Simulation summary

DFT-PBEsol run on Ga3AlN4 in P3m1 finished: lattice constant a = 3.164 Å, lattice constant c = 10.28 Å, density = 5.445 g/cm³, mean distance to the nearest neighbour = 1.924 Å
rev-vdW-DF2 run on NiBrI in R3m, rhombohedral, (0001) biaxial strain, ε = +3% finished: lattice constant a = 3.911 Å, lattice constant c = 17.99 Å, density = 5.549 g/cm³, mean distance to the nearest neighbour = 2.654 Å, shortest distance from Ni to its first shell of neighbours = 2.631 Å, longest distance from Ni to its first shell of neighbours = 2.700 Å
PBE+U run on Mn7Hg3Sr2O14 in C2/m, monoclinic finished: lattice constant a = 11.35 Å, lattice constant b = 6.151 Å, lattice constant c = 10.49 Å, β of the conventional cell = 93.70 °
DFT-PBEsol run on Fe3MnN in P4/mmm, tetragonal finished: lattice constant a = 3.746 Å, lattice constant c = 3.660 Å, density = 7.645 g/cm³, mean distance to the nearest neighbour = 2.005 Å
DFT-PBE run on Co2TaGe2 in Pbcm finished: lattice constant a = 7.489 Å, lattice constant b = 6.954 Å, lattice constant c = 5.173 Å
DFT-PBE run on HfZrCoP in Pm finished: lattice constant a = 5.224 Å, lattice constant b = 3.619 Å, lattice constant c = 7.399 Å, density = 9.085 g/cm³, mean distance to the nearest neighbour = 2.479 Å, β of the conventional cell = 110.0 °
DFT-r2SCAN run on MnSr2O4 in I4/mmm, tetragonal finished: lattice constant a = 3.787 Å, lattice constant c = 12.52 Å, density = 5.442 g/cm³, mean distance to the nearest neighbour = 2.084 Å [measured: a = 3.79, c = 12.43 Å (K2MgF4 type)]
DFT-PBE run on NiFeO2 in C2/m, monoclinic, (100) biaxial strain, ε = -1% finished: lattice constant a = 5.415 Å, lattice constant b = 2.876 Å, lattice constant c = 5.105 Å, density = 6.392 g/cm³, mean distance to the nearest neighbour = 2.090 Å, shortest distance from O to its first shell of neighbours = 2.085 Å
DFT-PBEsol run on wurtzite manganese mononitride, (0001) biaxial strain, ε = +2% finished: lattice constant a = 2.972 Å, lattice constant c = 5.052 Å, density = 5.926 g/cm³, mean distance to the nearest neighbour = 1.830 Å, shortest distance from Mn to its first shell of neighbours = 1.830 Å, longest distance from Mn to its first shell of neighbours = 1.852 Å
DFT-PBEsol run on NbHf2TiO8 in Cmmm, orthorhombic, (001) biaxial strain, ε = +0.8% finished: lattice constant a = 6.753 Å, lattice constant b = 6.816 Å, lattice constant c = 6.183 Å, density = 7.302 g/cm³, mean distance to the nearest neighbour = 2.021 Å, shortest distance from Hf to its first shell of neighbours = 2.046 Å
DFT-PBE run on Sr2Zr2Ir4Ga in C2/m finished: lattice constant a = 10.99 Å, lattice constant b = 4.068 Å, lattice constant c = 8.975 Å, density = 10.48 g/cm³, mean distance to the nearest neighbour = 2.708 Å, β of the conventional cell = 109.1 °
DFT-PBEsol run on Ni2CoIrSi4 in Pm, monoclinic, (001) biaxial strain, ε = -2.4% finished: lattice constant a = 5.121 Å, lattice constant b = 3.166 Å, lattice constant c = 5.957 Å, density = 8.267 g/cm³, mean distance to the nearest neighbour = 2.278 Å, shortest distance from Si to its first shell of neighbours = 2.232 Å
DFT-PBE run on PtHfSi in F-43m, cubic finished: lattice constant a = 6.107 Å, density = 11.71 g/cm³, mean distance to the nearest neighbour = 2.644 Å, shortest distance from Si to its first shell of neighbours = 2.644 Å, longest distance from Si to its first shell of neighbours = 2.644 Å
DFT-PBE run on IrMoTi2Si4 in Pm, monoclinic, (001) biaxial strain, ε = -4.5% finished: lattice constant a = 4.623 Å, lattice constant b = 3.681 Å, lattice constant c = 6.628 Å, density = 7.307 g/cm³, mean distance to the nearest neighbour = 2.409 Å, shortest distance from Mo to its first shell of neighbours = 2.407 Å
DFT-PBEsol run on Ru2GaP in P21, -1% uniaxial strain along [001] finished: lattice constant a = 4.735 Å, lattice constant b = 4.779 Å, lattice constant c = 4.756 Å, density = 9.370 g/cm³, mean distance to the nearest neighbour = 2.337 Å, shortest distance from Ru to its first shell of neighbours = 2.295 Å
DFT-PBE run on GaCo3NbTa in P-6m2, hexagonal, uniaxial [0001] strain of -1.6% finished: lattice constant a = 4.931 Å, lattice constant c = 7.549 Å, density = 10.87 g/cm³, mean distance to the nearest neighbour = 2.487 Å, shortest distance from Ga to its first shell of neighbours = 2.398 Å, longest distance from Ga to its first shell of neighbours = 2.400 Å
DFT-PBEsol run on La2Co2O3Se2 in I4/mmm, no spin finished: lattice constant a = 3.983 Å, lattice constant c = 16.92 Å, density = 7.445 g/cm³, mean distance to the nearest neighbour = 2.260 Å [measured: La2Co2O3Se2 (I4/mmm): a = 4.052, c = 18.344 Å (10 K, diffraction)]
DFT-PBEsol run on Nb2Si3C5 in R3m, rhombohedral finished: lattice constant a = 3.167 Å, lattice constant c = 40.55 Å, density = 4.670 g/cm³, mean distance to the nearest neighbour = 1.946 Å
DFT-PBE run on Nb2ZrHfO8 in P2/m, monoclinic, uniaxial [010] strain of +1.5% finished: lattice constant a = 6.151 Å, lattice constant b = 3.622 Å, lattice constant c = 6.165 Å, density = 7.498 g/cm³, mean distance to the nearest neighbour = 2.166 Å, shortest distance from Nb to its first shell of neighbours = 2.158 Å
DFT-PBEsol run on Ge3SiO8 in C2/m, monoclinic finished: lattice constant a = 8.715 Å, lattice constant b = 5.676 Å, lattice constant c = 4.374 Å, density = 5.740 g/cm³, mean distance to the nearest neighbour = 1.827 Å, β of the conventional cell = 90.20 °
PBE+D3(BJ) run on W3MoSe8 in Imm2, -2% biaxial strain in the (010) plane finished: lattice constant a = 3.215 Å, lattice constant b = 25.75 Å, lattice constant c = 5.569 Å, density = 9.217 g/cm³, mean distance to the nearest neighbour = 2.522 Å, shortest distance from W to its first shell of neighbours = 2.519 Å
DFT-PBEsol run on YGdN2 in P4/mmm, tetragonal finished: lattice constant a = 3.457 Å, lattice constant c = 4.891 Å, density = 7.788 g/cm³, mean distance to the nearest neighbour = 2.445 Å
DFT-PBE run on NbRuSr2O6 in I4/m, tetragonal, (001) biaxial strain, ε = +1.5% finished: lattice constant a = 5.731 Å, lattice constant c = 7.966 Å, density = 5.905 g/cm³, mean distance to the nearest neighbour = 2.141 Å, shortest distance from Ru to its first shell of neighbours = 2.008 Å, longest distance from Ru to its first shell of neighbours = 2.056 Å
PBE+D3(BJ) run on PtVSe4 in C2/m, monoclinic, (100) biaxial strain, ε = +1.2% finished: lattice constant a = 12.31 Å, lattice constant b = 3.598 Å, lattice constant c = 6.373 Å, density = 7.696 g/cm³, mean distance to the nearest neighbour = 2.516 Å, shortest distance from Pt to its first shell of neighbours = 2.523 Å